Calculated properties

hybrid DFT (HSE06) predicts that SrLa2Al2O7 (space group Cmmm) has a calculated E_g of 4.75 eV.

DFT (r2SCAN) gives MgZnTi2O6 (space group R3, No. 146) a calculated E_g of 3.69 eV.

hybrid DFT (HSE06) gives Y3NiAlTe7 (space group P63, No. 173) a calculated E_g of 1.48 eV.

DFT (r2SCAN) predicts that hexagonal yttrium oxysulfide has a calculated E_g of 3.41 eV. In the lab, Y2O2S (P-3m1) shows a band gap of 4.6 eV.

DFT (r2SCAN) gives Cs2MgF4 (space group I4/mmm, No. 139) a calculated E_g of 7.31 eV.

hybrid DFT (HSE06) predicts that ZnAlON (space group Pca21, No. 29) has a calculated E_g of 3.67 eV.

hybrid DFT (HSE06) gives Ca2NdRuO6 (space group Pc) (remark: 4f levels left out) a calculated E_g of 2.71 eV.

DFT (r2SCAN) predicts that cation-ordered wurtzite Zn3WN4 has a calculated E_g of 2.99 eV. As measured, Zn3WN4 (Pmn21) has a band gap of 4.0 eV (powder, diffuse reflectance).

hybrid DFT (HSE06) predicts that barium tellurite (space group P21/m, No. 11) has a calculated E_g of 3.85 eV. As measured, it has a band gap of 3.7 eV (powder, diffuse reflectance).

DFT (r2SCAN) gives FeBeB (space group Cmcm, No. 63) a calculated E_g of 0.00 eV.

hybrid DFT (HSE06) predicts that TlYS2 (space group R-3m, No. 166) has a calculated E_g of 2.06 eV.

hybrid DFT (HSE06) gives Sb4Te3Se3 (space group Cm) a calculated E_g of 0.17 eV. When Sb2Se1.5Te1.5 (alloy) is measured, the optical gap is 0.09 eV (optical properties).

DFT (r2SCAN) predicts that Pt4SeS3 (space group P-4m2, No. 115) has a calculated E_g of 0.62 eV.

hybrid DFT (HSE06) predicts that MoTeSe (space group P-3m1, No. 164) has a calculated E_g of 0.93 eV.

DFT (r2SCAN) gives NaCo2S4 (space group Pm, No. 6) a calculated E_g of 0.00 eV.

DFT (r2SCAN) predicts that Zr2Ti3Ge4 (space group P21/c) has a calculated E_g of 0.00 eV.

r2SCAN+rVV10 predicts that BiInO4 (space group P2/c) has a calculated E_g of 0.25 eV.

hybrid DFT (HSE06) gives FePSe (space group P21/c) a calculated E_g of 2.08 eV.

hybrid DFT (HSE06) gives VSe4I (space group C2/c, No. 15) a calculated E_g of 0.00 eV.

hybrid DFT (HSE06) gives NdAlGe (space group I41md, No. 109) (remark: 4f levels left out) a calculated E_g of 0.00 eV.

DFT (r2SCAN) predicts that Th2C2Se (space group C2/c) has a calculated E_g of 0.00 eV.

r2SCAN+rVV10 predicts that Gd2CdSe4 (space group Fd-3m, No. 227) has a calculated E_g of 1.03 eV.

hybrid DFT (HSE06) predicts that β-HfMo2O8 (space group C2/c) has a calculated E_g of 4.38 eV.

DFT (r2SCAN) predicts that MnFeSi2 (space group P21) has a calculated E_g of 0.00 eV.

hybrid DFT (HSE06) predicts that C2H9P2O6N (space group P-1, No. 2) has a calculated E_g of 7.53 eV.

hybrid DFT (HSE06) gives Li2CaI4 (space group P4122, No. 91) a calculated E_g of 5.06 eV.

G0W0 with spin-orbit coupling gives Ag2HgSnTe3S (space group Cm, No. 8) a calculated E_g of 0.29 eV.

hybrid DFT (HSE06) predicts that Ba4GaSbO8 (space group Cmmm, No. 65) has a calculated E_g of 4.31 eV.

hybrid DFT (HSE06) predicts that MgGa2GeN4 (space group I-42m, No. 121) has a calculated E_g of 3.47 eV.

hybrid DFT (HSE06) predicts that GeSi2S6 (space group C2/c, No. 15) has a calculated E_g of 2.77 eV.

hybrid DFT (HSE06) gives Sr3As4 (space group Fdd2) a calculated E_g of 1.14 eV.

r2SCANh gives Ba2CuTeO6 (space group I4/mmm) a calculated E_g of 2.40 eV.